Simulation summary

compound	symmetry	system	experimental value	method	result
rock-salt titanium nitride	Fm-3m, cubic	-	C44 163 GPa (cubic), Poisson's ratio 0.25, longitudinal speed of sound 9.4 km/s (Brillouin scattering), transverse speed of sound 5.72 km/s (Brillouin scattering), Debye temperature 650 K	optB88-vdW	second-order elastic constant C44 164.0 GPa; Poisson's ratio (Voigt–Reuss–Hill average) 0.228; longitudinal sound velocity vl (polycrystalline) 9.937 km/s; polycrystalline shear wave velocity 5.901 km/s; Debye temperature from elastic constants 915.3 K
HfAu2Al	Fm-3m	-	-	DFT-PBEsol	second-order elastic constant C44 43.27 GPa; Poisson's ratio (Voigt–Reuss–Hill average) 0.424; longitudinal sound velocity vl (polycrystalline) 3.685 km/s; polycrystalline shear wave velocity 1.336 km/s; Debye temperature from elastic constants 174.2 K
hexagonal zirconium ruthenium silicide Zr2RuSi	P6_3/mmc, hexagonal	-	-	PET-MAD-S 1.6 (machine-learned potential)	second-order elastic constant C44 75.43 GPa; Poisson's ratio (Voigt–Reuss–Hill average) 0.392
trigonal Al3 N1 P2	P3m1, trigonal	-	-	PET-OMAD-S (machine-learned potential)	second-order elastic constant C44 40.69 GPa; Poisson's ratio (Voigt–Reuss–Hill average) 0.307; Vickers hardness HV from an empirical formula 6.629 GPa; longitudinal sound velocity vl (polycrystalline) 7.817 km/s; polycrystalline shear wave velocity 4.124 km/s; Debye temperature from elastic constants 535.7 K
Heusler ScPd2Sn	Fm-3m, cubic	-	-	DFT-PBEsol	second-order elastic constant C44 68.05 GPa; Poisson's ratio (Voigt–Reuss–Hill average) 0.385
hcp ruthenium	-	at 4.5 GPa	Ru (P63/mmc) at ambient pressure: C44 181 GPa, Debye temperature 600 K (0 K); Ru (hcp, P63/mmc) at ambient pressure: Poisson's ratio 0.25 (298 K, annealed), longitudinal speed of sound 6534 m/s, transverse speed of sound 3740 m/s	PET-OMAD-S (machine-learned potential)	second-order elastic constant C44 182.3 GPa; Poisson's ratio (Voigt–Reuss–Hill average) 0.256; longitudinal sound velocity vl (polycrystalline) 6.921 km/s; polycrystalline shear wave velocity 3.965 km/s; Debye temperature from elastic constants 555.9 K
cubic vanadium ruthenium silicide VRuSi	F-43m, cubic	-	-	DFT-PBEsol	second-order elastic constant C44 46.78 GPa; Poisson's ratio (Voigt–Reuss–Hill average) 0.409; longitudinal sound velocity vl (polycrystalline) 6.162 km/s; polycrystalline shear wave velocity 2.418 km/s; Debye temperature from elastic constants 330.1 K
LiBPbO4	I-4	-	-	PET-OMat-S (machine-learned potential)	second-order elastic constant C44 39.62 GPa; Poisson's ratio (Voigt–Reuss–Hill average) 0.293; longitudinal sound velocity vl (polycrystalline) 4.532 km/s; polycrystalline shear wave velocity 2.451 km/s; Debye temperature from elastic constants 354.0 K
TiWC	P3m1	-	-	MACE-MPA-0 (machine-learned potential)	second-order elastic constant C44 85.80 GPa; Poisson's ratio (Voigt–Reuss–Hill average) 0.315; longitudinal sound velocity vl (polycrystalline) 6.136 km/s; polycrystalline shear wave velocity 3.190 km/s; Debye temperature from elastic constants 459.4 K
tetragonal cesium indium selenide CsInSe2	I4/mcm, tetragonal	-	-	PET-OMAD-S (machine-learned potential)	second-order elastic constant C44 8.76 GPa; Poisson's ratio (Voigt–Reuss–Hill average) 0.258; longitudinal sound velocity vl (polycrystalline) 2.562 km/s; polycrystalline shear wave velocity 1.463 km/s; Debye temperature from elastic constants 152.1 K
trigonal Al1 H1 Si1 Sr1	P3m1, trigonal	-	-	PET-OMAD-S (machine-learned potential)	second-order elastic constant C44 43.62 GPa; Poisson's ratio (Voigt–Reuss–Hill average) 0.192; longitudinal sound velocity vl (polycrystalline) 5.714 km/s; polycrystalline shear wave velocity 3.529 km/s; Debye temperature from elastic constants 439.2 K
orthorhombic hafnium trialuminide (HfAl3)	Fmmm, orthorhombic	-	-	PET-OMAD-S (machine-learned potential)	second-order elastic constant C44 86.62 GPa; Poisson's ratio (Voigt–Reuss–Hill average) 0.191; longitudinal sound velocity vl (polycrystalline) 5.772 km/s; polycrystalline shear wave velocity 3.566 km/s; Debye temperature from elastic constants 455.9 K
tetragonal cadmium mercury sulfide Cd3HgS4	P-4m2, tetragonal	-	-	PET-OMAD-S (machine-learned potential)	second-order elastic constant C44 24.41 GPa; Poisson's ratio (Voigt–Reuss–Hill average) 0.376; longitudinal sound velocity vl (polycrystalline) 3.826 km/s; polycrystalline shear wave velocity 1.704 km/s; Debye temperature from elastic constants 196.1 K
Pt	Fm-3m	-	C44 76.5 GPa (fcc), Poisson's ratio 0.39 (298 K, annealed), longitudinal speed of sound 4.08 km/s (polycrystal), transverse speed of sound 1700 m/s (298 K, approximate typical value), Debye temperature 240 K (compiled low-temperature limit)	DFT-PBEsol	second-order elastic constant C44 76.95 GPa; Poisson's ratio (Voigt–Reuss–Hill average) 0.395; longitudinal sound velocity vl (polycrystalline) 4.199 km/s; polycrystalline shear wave velocity 1.752 km/s; Debye temperature from elastic constants 239.4 K
hexagonal tantalum niobium molybdenum phosphide TaNbMoP3	P-6, hexagonal	-	-	PET-OMAD-S (machine-learned potential)	second-order elastic constant C44 179.8 GPa; Poisson's ratio (Voigt–Reuss–Hill average) 0.263; longitudinal sound velocity vl (polycrystalline) 6.342 km/s; polycrystalline shear wave velocity 3.597 km/s; Debye temperature from elastic constants 482.7 K
hexagonal intermetallic AgCu2Sn	P-6m2, hexagonal	-	-	PET-OMat-S (machine-learned potential)	second-order elastic constant C44 26.50 GPa; Poisson's ratio (Voigt–Reuss–Hill average) 0.420
tetragonal C1 Hf1 N2 Ti2	I4/mmm, tetragonal	-	-	PET-OMAD-S (machine-learned potential)	second-order elastic constant C44 135.3 GPa; Poisson's ratio (Voigt–Reuss–Hill average) 0.232; longitudinal sound velocity vl (polycrystalline) 7.554 km/s; polycrystalline shear wave velocity 4.463 km/s; Debye temperature from elastic constants 675.4 K
tetragonal hafnium zirconium niobium nitride Hf2ZrNbN4	I-4m2, tetragonal	-	-	SevenNet-l3i5 (machine-learned potential)	second-order elastic constant C44 73.92 GPa; Poisson's ratio (Voigt–Reuss–Hill average) 0.331; longitudinal sound velocity vl (polycrystalline) 6.211 km/s; polycrystalline shear wave velocity 3.120 km/s; Debye temperature from elastic constants 459.3 K
wurtzite GaSb	P63mc	-	GaSb (F-43m): Knoop hardness 450 kgf/mm² (25 g load, orientation-dependent), longitudinal speed of sound 4.3 km/s, transverse speed of sound 2.52 km/s, Debye temperature 266 K (referred to 0 K); GaSb (zincblende, F-43m): Poisson's ratio 0.31	DFT-PBEsol	second-order elastic constant C44 24.23 GPa; Poisson's ratio (Voigt–Reuss–Hill average) 0.253; Vickers hardness HV from an empirical formula 4.536 GPa; longitudinal sound velocity vl (polycrystalline) 4.037 km/s; polycrystalline shear wave velocity 2.323 km/s; Debye temperature from elastic constants 251.2 K
wurtzite beryllium telluride	P6_3mc, hexagonal	-	-	PET-OMAD-S (machine-learned potential)	second-order elastic constant C44 34.01 GPa; Poisson's ratio (Voigt–Reuss–Hill average) 0.222; longitudinal sound velocity vl (polycrystalline) 4.696 km/s; polycrystalline shear wave velocity 2.808 km/s; Debye temperature from elastic constants 329.6 K
tetragonal germanium dioxide	-	at 4 GPa	GeO2 (rutile structure, P42/mnm) at ambient pressure: C44 161.5 GPa (298 K); GeO2 (rutile, P42/mnm) at ambient pressure: longitudinal speed of sound 8.56 km/s (298 K), transverse speed of sound 4.9 km/s (298 K); GeO2 (tetragonal, P42/mnm) at ambient pressure: Poisson's ratio 0.26, Debye temperature 870 K	PET-OMAD-S (machine-learned potential)	second-order elastic constant C44 152.2 GPa; Poisson's ratio (Voigt–Reuss–Hill average) 0.287; longitudinal sound velocity vl (polycrystalline) 8.088 km/s; polycrystalline shear wave velocity 4.420 km/s; Debye temperature from elastic constants 699.0 K
C40 TaSi2	P6222	-	C44 143.7 GPa (resonant ultrasound spectroscopy), Poisson's ratio 0.1892 (single crystal, resonant ultrasound spectroscopy), Debye temperature 552 K (from elastic constants by resonant ultrasound spectroscopy)	PET-OMAD-S (machine-learned potential)	second-order elastic constant C44 119.8 GPa; Poisson's ratio (Voigt–Reuss–Hill average) 0.213; longitudinal sound velocity vl (polycrystalline) 6.167 km/s; polycrystalline shear wave velocity 3.724 km/s; Debye temperature from elastic constants 504.9 K
BInN2	I-42d	-	-	PET-OMAD-S (machine-learned potential)	second-order elastic constant C44 168.3 GPa; Poisson's ratio (Voigt–Reuss–Hill average) 0.270; longitudinal sound velocity vl (polycrystalline) 7.564 km/s; polycrystalline shear wave velocity 4.247 km/s; Debye temperature from elastic constants 663.1 K
cubic intermetallic NbWMo2	Fm-3m, cubic	-	-	DFT-PBEsol	second-order elastic constant C44 99.68 GPa; isotropically averaged Drude plasma energy 7.730 eV; (ρλ)_avg over directions 7.045 10⁻¹⁶ Ω m²; Poisson's ratio (Voigt–Reuss–Hill average) 0.305; longitudinal sound velocity vl (polycrystalline) 5.911 km/s; polycrystalline shear wave velocity 3.132 km/s
Ta	Im-3m	-	C44 82.55 GPa (cubic, single crystal, 298 K), Poisson's ratio 0.35 (bcc, soft annealed), longitudinal speed of sound 4240 m/s (bcc (A2)), transverse speed of sound 2036 m/s (293 K), Debye temperature 240 K (bcc)	DFT-PBEsol	second-order elastic constant C44 79.43 GPa; Poisson's ratio (Voigt–Reuss–Hill average) 0.347; longitudinal sound velocity vl (polycrystalline) 4.238 km/s; polycrystalline shear wave velocity 2.050 km/s; Debye temperature from elastic constants 263.3 K
rhombohedral I1 O3 Rb1	R3m, rhombohedral	-	-	DFT (r2SCAN)	second-order elastic constant C44 18.66 GPa; longitudinal sound velocity vl (polycrystalline) 3.292 km/s; polycrystalline shear wave velocity 1.926 km/s; Debye temperature from elastic constants 240.1 K
rhombohedral C1 Ca1 P2	R-3m, rhombohedral	-	-	DFT-PBEsol	second-order elastic constant C44 -1.88 GPa
NaCl-type lanthanum monotelluride	-	-	-	DFT-PBE	second-order elastic constant C44 6.79 GPa; Poisson's ratio (Voigt–Reuss–Hill average) 0.343
cubic intermetallic ScCu2Al	Fm-3m, cubic	-	-	DFT (LDA)	second-order elastic constant C44 78.63 GPa; Poisson's ratio (Voigt–Reuss–Hill average) 0.306; longitudinal sound velocity vl (polycrystalline) 5.892 km/s; polycrystalline shear wave velocity 3.117 km/s; Debye temperature from elastic constants 431.3 K
geikielite (MgTiO3)	R-3	-	longitudinal speed of sound 8.38 km/s (ilmenite structure, polycrystal), transverse speed of sound 4.49 km/s (ilmenite structure, polycrystal), Debye temperature 687 K (from elastic constants, from the density and sound velocities measured by Liebermann)	PET-OMAD-S (machine-learned potential)	second-order elastic constant C44 81.68 GPa; Poisson's ratio (Voigt–Reuss–Hill average) 0.279; longitudinal sound velocity vl (polycrystalline) 8.527 km/s; polycrystalline shear wave velocity 4.723 km/s; Debye temperature from elastic constants 722.4 K
tetragonal cadmium zinc oxide CdZnO2	P-4m2, tetragonal	-	-	DFT-PBEsol	second-order elastic constant C44 32.57 GPa; Poisson's ratio (Voigt–Reuss–Hill average) 0.409; longitudinal sound velocity vl (polycrystalline) 4.973 km/s; polycrystalline shear wave velocity 1.955 km/s; Debye temperature from elastic constants 274.3 K
tetragonal Ge1 Si2 Sn1	P-4m2, tetragonal	-0.5% biaxial strain in the (001) plane	-	DFT-PBEsol	second-order elastic constant C44 55.84 GPa; strain energy 0.468 meV/atom; mean in-plane stress (negative in compression) -0.638 GPa; Poisson's ratio (Voigt–Reuss–Hill average) 0.236; longitudinal sound velocity vl (polycrystalline) 5.553 km/s; polycrystalline shear wave velocity 3.264 km/s